Within MACE-MPA-0 (machine-learned potential), Sc5AsO4 (space group Immm) (remark: without LO-TO splitting) is found to have a highest optical phonon frequency at Γ of 441 cm^-1.

TiFePtNi (space group P4mm) was studied in MACE-MPA-0 (machine-learned potential) (remark: without LO-TO splitting), where its highest optical phonon frequency at Γ equals 240 cm^-1.

Within r2SCAN, tetragonal AsGaO<sub>2</sub>S (space group P4mm) (remark: without LO-TO splitting) is found to have a highest optical phonon frequency at Γ of 607 cm^-1.

orthorhombic Hg<sub>3</sub>ZnS<sub>4</sub> (mercury zinc sulfide) (space group Amm2) was studied in Stillinger-Weber (force field) (remark: without LO-TO splitting), where its highest optical phonon frequency at Γ equals 416 cm^-1.

Within HSE06, Mg6Ir2Ag (space group P-3m1) (remark: without LO-TO splitting) is found to have a highest optical phonon frequency at Γ of 333 cm^-1.

Within AM05, wurtzite CdO (remark: without LO-TO splitting) is found to have a highest optical phonon frequency at Γ of 432 cm^-1. Experimentally, CdO (rocksalt, Fm-3m) has a highest zone-centre phonon of 262 cm⁻¹ (infrared measurements).

tetragonal SrCaCr<sub>2</sub>O<sub>8</sub> (strontium calcium chromium oxide) (space group I-4m2) was studied in PET-OMAD-S (machine-learned potential) (remark: without LO-TO splitting), where its highest optical phonon frequency at Γ equals 924 cm^-1.

Within optB88-vdW, half-Heusler BiNiY ((001) biaxial strain, ε<sub>∥</sub> = +2%, ε<sub>⊥</sub> = 0) (remark: without LO-TO splitting) is found to have a highest optical phonon frequency at Γ of 168 cm^-1.

Within PET-MAD-S 1.6 (machine-learned potential), Rh4CuAl3 (space group R-3m) (remark: without LO-TO splitting) is found to have a highest optical phonon frequency at Γ of 341 cm^-1.

hexagonal Ca<sub>3</sub>PdGa<sub>3</sub>Sn<sub>2</sub> intermetallic (space group P-62m) was studied in PET-MAD-S 1.6 (machine-learned potential) (remark: without LO-TO splitting), where its highest optical phonon frequency at Γ equals 218 cm^-1.

tetragonal Sr<sub>3</sub>Mg<sub>4</sub>Y intermetallic (space group P4/mmm) was studied in PBEsol (remark: without LO-TO splitting), where its highest optical phonon frequency at Γ equals 197 cm^-1.

trigonal Nb<sub>3</sub>WTi<sub>2</sub>C<sub>6</sub> (niobium tungsten titanium carbide) (space group P-3m1) was studied in PBEsol (remark: without LO-TO splitting), where its highest optical phonon frequency at Γ equals 687 cm^-1.

Within optB88-vdW, Hf3Se2Te4 (space group P-3m1) (remark: without LO-TO splitting) is found to have a highest optical phonon frequency at Γ of 206 cm^-1.

orthorhombic CaLaIrAu intermetallic (space group Amm2) was studied in PET-OMat-S (machine-learned potential) (remark: without LO-TO splitting), where its highest optical phonon frequency at Γ equals 185 cm^-1.

tetragonal PtS (platinum sulfide) (space group P4<sub>2</sub>/mmc) (-0.75% equibiaxial strain in (001)) was studied in GFN1-xTB (tight binding) (remark: doubtful: it relaxed to a cell whose proportions differ from the given one's by over 8%; without LO-TO splitting), where its highest optical phonon frequency at Γ equals 369 cm^-1.

tetragonal ZrPt<sub>6</sub>Cu intermetallic (space group P4/mmm) was studied in PBEsol (remark: without LO-TO splitting), where its highest optical phonon frequency at Γ equals 208 cm^-1.

Within PET-MAD-S 1.6+D3(BJ) (machine-learned potential), monoclinic YBaBS<sub>4</sub> (space group C2/m) (remark: without LO-TO splitting) is found to have a highest optical phonon frequency at Γ of 890 cm^-1.

PbCdSe2 (space group I-42d) was studied in PET-MAD-S 1.6 (machine-learned potential) (remark: without LO-TO splitting), where its highest optical phonon frequency at Γ equals 167 cm^-1.

tetragonal Y<sub>2</sub>O<sub>2</sub>Te (space group I4/mmm) ((110) biaxial strain, ε<sub>∥</sub> = +2%, ε<sub>⊥</sub> = 0) was studied in PBEsol (remark: without LO-TO splitting), where its highest optical phonon frequency at Γ equals 508 cm^-1.

Within PET-MAD-S 1.6 (machine-learned potential), K2TeI6 (space group I4/m) (remark: without LO-TO splitting) is found to have a highest optical phonon frequency at Γ of 163 cm^-1.

tetragonal Pt<sub>8</sub>Sn intermetallic (space group I4/mmm) was studied in PET-OMat-S (machine-learned potential) (remark: without LO-TO splitting), where its highest optical phonon frequency at Γ equals 166 cm^-1.

tetragonal Zr<sub>8</sub>NiPdGa<sub>2</sub> intermetallic (space group P422) was studied in MACE-MPA-0 (machine-learned potential) (remark: without LO-TO splitting), where its highest optical phonon frequency at Γ equals 189 cm^-1.

orthorhombic InAl<sub>2</sub>Sb<sub>3</sub> (indium aluminum antimonide) (space group Imm2) ([010]–[100] shear strain: +1.5%) was studied in MACE-MPA-0 (machine-learned potential) (remark: without LO-TO splitting), where its highest optical phonon frequency at Γ equals 286 cm^-1.

tetragonal SrAu<sub>5</sub>Zn intermetallic (space group I-4m2) was studied in PET-MAD-S 1.6 (machine-learned potential) (remark: without LO-TO splitting), where its highest optical phonon frequency at Γ equals 171 cm^-1.

tetragonal CdRb<sub>2</sub>SiTe<sub>4</sub> (space group I-42m) was studied in PBEsol (remark: without LO-TO splitting), where its highest optical phonon frequency at Γ equals 340 cm^-1.

Within Stillinger-Weber (force field), trigonal HgZnSSe (space group P3m1) (-4.5% equibiaxial strain in (10-10)) (remark: without LO-TO splitting) is found to have a highest optical phonon frequency at Γ of 426 cm^-1.

monoclinic BaLiBiTe<sub>3</sub> (barium lithium bismuth telluride) (space group P2<sub>1</sub>/m) was studied in PET-MAD-S 1.6 (machine-learned potential) (remark: without LO-TO splitting), where its highest optical phonon frequency at Γ equals 326 cm^-1.

Within LDA, FeNiCu2 (space group I-4m2) (remark: without LO-TO splitting) is found to have a highest optical phonon frequency at Γ of 291 cm^-1.

SbO2 (space group C2/c) (on the lattice of BiO2) was studied in PBEsol (remark: without LO-TO splitting), where its highest optical phonon frequency at Γ equals 667 cm^-1.

Within PBEsol, monoclinic Ta<sub>4</sub>TiFe intermetallic (space group C2/m) (remark: without LO-TO splitting) is found to have a highest optical phonon frequency at Γ of 260 cm^-1.

tetragonal Y<sub>2</sub>MnNi<sub>4</sub>P<sub>3</sub> (yttrium manganese nickel phosphide) (space group P-4m2) was studied in PBEsol (remark: without LO-TO splitting), where its highest optical phonon frequency at Γ equals 392 cm^-1.

Within PET-MAD-S 1.6+D3(BJ) (machine-learned potential), tetragonal Ba<sub>4</sub>SbTe<sub>2</sub>Cl (space group I4/mmm) (remark: without LO-TO splitting) is found to have a highest optical phonon frequency at Γ of 122 cm^-1.